First-principles data

Q: What does r2SCAN meta-GGA give for double perovskite Ca₂AlTaO₆?
A: The electron polaron mass is 4.7 m_e.

Task: estimate the r²SCAN+rVV10 result for SrCaCuAl in R3m.
Answer: field gradient Vzz (Al) 2.54 ×10²¹ V/m², field gradient's asymmetry (Al) 0.00, quadrupole coupling size (Al) 9.00 MHz and highest NQR line (Al) 2.70 MHz

Q: What does r²SCAN+U give for sodium cobalt chloride (NaCoCl₄) in No. 2?
A: The hole mass (at 24° from [10−1]) is 5.2 m_e, the hole mass (at 21° from [111]) is 9.7 m_e and the hole mass (at 6° from [1−11]) is 18 m_e.

Q: What does r2SCAN meta-GGA give for intermetallic Sr₆InAl in No. 139?
A: The plasma frequency is 2.60 eV, the rms Fermi velocity is 5.32 ×10⁵ m/s, the resistivity times mean free path is 43.9 ×10⁻¹⁶ Ω m², the lowest plasma frequency is 0.69 eV, the highest plasma frequency is 3.15 eV and the resistivity times mean free path along best axis is 30.9 ×10⁻¹⁶ Ω m².

Task: estimate the r²SCAN + SOC result for manganese rhodium germanide (MnRhGe) in No. 189.
Answer: orbital moments (spins along c, Mn) 0.019 μB, orbital moments (spins along c, Rh) 0.019 μB, orbital moments (spins along a, Mn) 0.020 μB and orbital moments (spins along a, Rh) 0.013 μB

Task: estimate the r²SCAN+rVV10 with HSE06 band edges result for the Bi(0001)/orthorhombic perovskite-structured LaScO₃(010) interface.
Answer: electron barrier 3.49 eV

Q: What does r2SCAN meta-GGA give for recoil-free γ-ray resonance absorption by iridium-193 in yttrium iridium germanide (Y₃Ir₂Ge₃) in No. 63?
A: The quadrupole splitting (Ir) is 4.00 mm/s, the field gradient Vzz (Ir) is 25.9 ×10²¹ V/m² and the field gradient's asymmetry (Ir) is 0.09.

Q: What does r²SCAN+rVV10 give for TaAs(001)/RuGe(100) (remark: this method failed a lab check: work of separation)?
A: The work of separation is 2.57 J/m².

Task: estimate the r²SCAN with HSE06 band edges result for the argon interstitial in rutile titanium dioxide (defect formation energy minimized over growth conditions) (remark: further charges may be stable).
Answer: formation energy with Fermi level at valence band top (charge +2) 3.08 eV and formation energy with Fermi level at valence band top (charge 0) 6.85 eV

Q: What does r²SCAN + SOC give for Na3As in P63/mmc (remark: The undoped crystal's own electrons and holes change the coefficient by 10 μV/K or more up to 10¹⁸ per cm³ at 600 K and up to 10¹⁹ at 900 K, and the second set's often at heavier doping and lower temperature too. Those values, of which some even have their sign reversed, hang on the gap, and on giving electrons and holes the same relaxation time. r2SCAN usually makes a gap too narrow. HSE06 gives these bands a gap of 0.66 eV)?
A: The undoped Seebeck coefficient (a, 300 K) is -828 μV/K and the undoped Seebeck coefficient (c, 300 K) is -1007 μV/K.

Task: estimate the r2SCAN meta-GGA result for Rb3LiCd2F9 in P-3m1.
Answer: Curie temperature 85 K

Q: What does r²SCAN with HSE06 band edges give for Nb on Li's site in KLi4NbO5 in P-1 (site 2i at 0.39 0.66 0.11) (remark: further charges may be stable)?
A: The transition level above valence band (+4/+3) is 3.20 eV, the transition level below conduction band (+4/+3) is 2.39 eV, the transition level above valence band (+3/+1) is 3.52 eV, the transition level below conduction band (+3/+1) is 2.08 eV, the transition level above valence band (+1/0) is 4.11 eV and the transition level below conduction band (+1/0) is 1.48 eV.

Q: What does r²SCAN+rVV10 with HSE06 band edges give for Pnna BiNbO4(010) on Cmc21 Ge2ON2(110) (remark: this method missed its lab check)?
A: The conduction offset (film less substrate) is -0.31 eV.

Task: estimate the r2SCAN meta-GGA result for intermetallic YRh₂Sn in No. 123.
Answer: energy above hull 42 meV/atom

Q: What does r²SCAN + SOC give for calcium titanium nitride (Ca₄TiN₄) in No. 2?
A: The undoped Seebeck coefficient with scattering by density of states (900 K) is -1061 μV/K.

Task: estimate the HSE06 hybrid DFT result for Sr6ZnIr2O12 in C2/m.
Answer: sizes of the largest moments within atomic spheres (Ir) 0.88 μB and sizes of the largest moments within atomic spheres (O) 0.26 μB

Task: estimate the r²SCAN + SOC result for intermetallic CrMn₅Co₆ in No. 71.
Answer: orbital moments (spins along a, Cr) -0.009 μB and orbital moments (spins along c, Cr) -0.013 μB

Q: What does r2SCAN meta-GGA give for intermetallic Na₂LaCeSn₂ in No. 187?
A: The states at Fermi level with spin-orbit coupling is 0.12 per eV per atom.

Q: What does HSE06 hybrid DFT give for potassium sodium zinc fluoride (K₂NaZnF₆) in No. 225?
A: The sizes of the largest moments within atomic spheres (F) is 0.12 μB.

Q: What does r²SCAN + SOC give for TaCrPd6 in P4/mmm?
A: The orbital moments (spins along c, Cr) is 0.020 μB and the orbital moments (spins along a, Cr) is 0.014 μB.

When Cu2ZnGeSe4 (I-4) is measured, the band gap is 1.38 eV (powder, diffuse reflectance).
Task: estimate the G₀W₀@r²SCAN, plus r²SCAN's shift by spin-orbit coupling result for stannite Cu2ZnGeSe4 in I-42m (on the HSE06 structure).
Answer: computed least direct gap 0.65 eV

Task: estimate the HSE06 hybrid DFT result for Li3CuFe3O8 in R-3m.
Answer: computed band gap 0.3 eV

Q: What does r²SCAN+rVV10 give for Cs2AuBr5 in I4mm?
A: The field gradient Vzz (Au) is -5.37 ×10²¹ V/m² and the field gradient's asymmetry (Au) is 0.00.

Task: estimate the r²SCAN + SOC result for intermetallic Cr₃Al in No. 223.
Answer: orbital moments (spins along [1 −1 −1], Cr) -0.011 μB and orbital moments (spins along [110], Cr) -0.010 μB

Q: What does r2SCAN meta-GGA give for La₂Ir₂Ge₂C in No. 12?
A: The quadrupole coupling size (Ir) is 110 MHz and the highest NQR line (Ir) is 59.2 MHz.

Q: What does r²SCAN+rVV10 give for a GaGeTe/GeSe van der Waals heterostructure?
A: The interface dipole is -0.127 eV.

Q: What does r²SCAN + SOC give for Rh2IrPt6 in P-1?
A: The magnetic anisotropy constant is 0.28 MJ/m³ and the magnetic anisotropy energy is 0.078 meV per magnetic atom.

Q: What does r2SCAN meta-GGA give for intermetallic Ca₃Ni₈In₄ in No. 186?
A: The width of hyperbolic range is 0.00 eV.

Task: estimate the r²SCAN+rVV10 result for TmMg(111)/W₂C(010).
Answer: work of separation 4.43 J/m², shortest distance across 2.18 Å and contact potential -1.52 eV

Task: estimate the r²SCAN+rVV10 with HSE06 band edges result for arsenic at a substitutional site in tellurium in No. 148 (defect formation energy minimized over growth conditions) (remark: further charges may be stable).
Answer: formation energy with Fermi level at valence band top (charge -1) 0.74 eV

Q: What does r²SCAN+rVV10 give for Sn(100)/ZnAl₂O₄(111) (remark: this method failed a lab check: work of separation)?
A: The work of separation is 1.40 J/m².

Q: What does r²SCAN+rVV10 and r²SCAN give for selenium monosulfide in No. 19?
A: The hole polaron mass is 1.5 m_e.